First-principles data

Formula & Space group & System & Functional & Remark & Result & measured \\
\hline
Mn1 P1 Se3 & R$\bar{3}$, no. 148 & +3% [11$\bar{2}$0]/[1$\bar{1}$00] shear strain & LDA & doubtful & hole effective mass (harmonic mean over directions) 0.993 m₀ & - \\
Mg2Pb & Fm-3m & - & PET-OMat-S (machine-learned potential) & - & mean atomic volume 27.5 Å^3/atom & volume = 26.38 Å³/atom (293 K, diffraction) \\
Al3 Ru3 Ti2 & P$\bar{4}$m2, no. 115 & (100)-plane biaxial strain: +0.8% & PBE & - & density of electronic states g(E) within roughly 0.2 eV on either side of the Fermi level 0.504 states/eV per atom; strain energy 0.655 meV atom⁻¹; average of the two in-plane principal stresses (tension taken as positive) 0.979 GPa & - \\
Al1 Ta1 & P3m1, no. 156 & keeping the AlW lattice & PBE & - & density of electronic states g(E) within roughly 0.2 eV on either side of the Fermi level 0.712 states/eV per atom & - \\